Computed values

DFT-HSE06 gives Pd₂BaP₄ (I4/mmm, no. 139) a calculated band gap of 0.00 eV. DFT-HSE06 gives BiBaNa (P6̄2m, no. 189) a calculated band gap of 0.84 eV. DFT-HSE06 gives PbF3 (P42/mcm) a calculated band gap of 3.21 eV. DFT-r2SCAN predicts that Lu₂Ca₃Ge₃ (P6₃/mcm, no. 193) has a ΔH_f of -0.75 eV/atom. DFT-r2SCAN predicts that Ti₂Ca₅N₆ (Cm, no. 8) has a calculated direct band gap of 2.44 eV. DFT-r2SCAN predicts that MgScSi (P6̄2m, no. 189) has a B_0 of 78 GPa. DFT-r2SCAN gives Rb2NaZrF6 (I4/mmm) a ΔH_f of -3.29 eV/atom. r²SCAN+rVV10 gives Rb2La2TiS6 (P-31m) a magnetic moment of 0.00 μB per atom. DFT-HSE06 gives NbScO₄ (Pnc2, no. 30) a calculated direct band gap of 4.92 eV. Experiment gives NbScO4 (monoclinic wolframite-type, P2/c) a band gap of 4.8 eV (powder, UV-vis diffuse reflectance). an independent-particle absorption spectrum (r²SCAN, shifted to HSE06's gap) gives LiNaSi₃O₇ (C222₁, no. 20) (gap: HSE06, wavelength: 589, thickness: 500) a calculated absorption onset relative to the band gap of 0.82 eV, an index of refraction at 589 nm of 1.53 and a double refraction for 589 nm light of 0.003. DFT-r2SCAN predicts that Ti₄Pb₃F₁₈ (R3̄, no. 148) (remark: the magnetic order is undecided) has a maximum atomic magnetic moment μ_max of 0.71 μB and a magnetization of 0.12 T. DFT-r2SCAN predicts that AlCsCl₄ (Pnma, no. 62) has a calculated band gap of 6.25 eV.